When TiV5GaSb [#25] is calculated with DFT-r2SCAN, the computed VBM–CBM gap is 0.0 eV. We ran DFT-r2SCAN on Ta2MoC2 [#139] and found that its atomic volume is 12 Å3/atom. When Cu2TaO4 [Cc] is calculated with DFT-r2SCAN, the largest atom-resolved magnetic moment is 0.60 μ_B, the saturation magnetisation μ_0M_s is 0.03 T, the abs(P(E_F)) is 100 % and the energetic preference for ferromagnetism over the lowest-lying alternative ordering is -29 meV per magnetic atom. When Co2Ni6Cu2H5 [#164] is calculated with DFT-r2SCAN, the Fermi-level density of states is 0.512 per eV per atom. When lambda-Ta2O5 [#55] is calculated with r²SCAN+rVV10, the net magnetic moment μ is 0.0 Bohr magnetons per atom. When BaZrWN4 [#19] is calculated with DFT-r2SCAN, the E_f is -1.2 eV per atom. We ran r²SCAN+rVV10 on Y2Mn3P4 [#12] and found that its largest atom-resolved magnetic moment is 3.82 μ_B, its saturation magnetisation μ_0M_s is 0.00 T and its abs(P(E_F)) is 0.00 %. We ran r²SCAN+U on CaMnAl2O6 [#15] (remark: the magnetic order is undecided) and found that its largest atom-resolved magnetic moment is 2.57 μ_B, its saturation magnetisation μ_0M_s is 0.32 T and its energetic preference for ferromagnetism over the lowest-lying alternative ordering is 0.0 meV per magnetic atom. When S [#148] is calculated with r²SCAN+D4, the computed VBM–CBM gap is 2.2 eV. When S (orthorhombic, Fddd) is measured, the band gap is 2.6 eV. When normal spinel ZnFe2O4 is calculated with r²SCAN+U, the E_f is -1.7 eV per atom. In the lab, it shows a formation enthalpy of -279.8 kcal/mol (298 K). We ran DFT-r2SCAN on SrCdAlF7 [#13] and found that its E_f is -3.6 eV per atom. We ran DFT-r2SCAN on SnGe2 [#147] and found that its ρ is 5.45 g/cm^3, its signed distance to the hull of all other phases (positive above) is 61 meV atom⁻¹, its atomization energy per atom is 3.61 eV per atom and its Fermi-level density of states is 0.16 per eV per atom. When KF [Cmcm] (no spin) is calculated with DFT-r2SCAN, the atomic volume is 17 Å3/atom. Experimentally, KF (Fm-3m) has a volume of 19.11 Å³/atom (diffraction). We ran r²SCAN+rVV10 on Sr5GeSb2 [#62] and found that its ρ is 4.41 g/cm^3, its signed distance to the hull of all other phases (positive above) is -9 meV atom⁻¹ and its atomization energy per atom is 3.49 eV per atom. When NbRuIn2Sn3 [#64] is calculated with DFT-r2SCAN, the ρ is 8.19 g/cm^3, the signed distance to the hull of all other phases (positive above) is 63 meV atom⁻¹, the atomization energy per atom is 4.01 eV per atom and the Fermi-level density of states is 0.31 per eV per atom. When SiP2O7 [#176] is calculated with DFT-r2SCAN, the atomic volume is 12 Å3/atom. Measurements on SiP2O7 (P21/c) find a volume of 11.01 Å³/atom (diffraction). We ran DFT-r2SCAN on a (100) slab of Nb6VGe [#200] and found that its surface energy is 2.3 J/m^2. When Mg2C3 [Pnnm] is calculated with DFT-HSE06, the computed direct band gap is 3.52 eV. When AgHg2InSe4 [#121] is calculated with r²SCAN+rVV10, the ρ is 6.89 g/cm^3, the signed distance to the hull of all other phases (positive above) is 13 meV atom⁻¹, the atomization energy per atom is 2.63 eV per atom and the Fermi-level density of states is 0.00 per eV per atom. When MnAlSi [#129] is calculated with DFT-r2SCAN, the computed volume deformation potential a_V of the bandgap is 0.07 eV, the pressure coefficient of the energy gap (dE_g/dp) is -0.4 meV per GPa and the computed hydrostatic deformation potential of the lowest direct gap (dE_g^dir/dlnV) is -1.50 eV. We ran DFT-r2SCAN on Tl3PbNi4O14 [R-3m] and found that its E_f is -0.9 eV per atom. When Ti8Rh7Bi8 [#216] is calculated with r²SCAN+rVV10, the ρ is 9.80 g/cm^3 and the atomization energy per atom is 4.89 eV per atom. We ran DFT-r2SCAN on Y3HfPt4PbBi3 [#115] and found that its ρ is 11.70 g/cm^3, its signed distance to the hull of all other phases (positive above) is 18 meV atom⁻¹, its atomization energy per atom is 5.32 eV per atom and its Fermi-level density of states is 0.01 per eV per atom. We ran DFT-HSE06 on BaAcGe3 [Fddd] and found that its computed direct band gap is 0.34 eV, its ρ is 6.22 g/cm^3 and its signed distance to the hull of all other phases (positive above) is -27 meV atom⁻¹.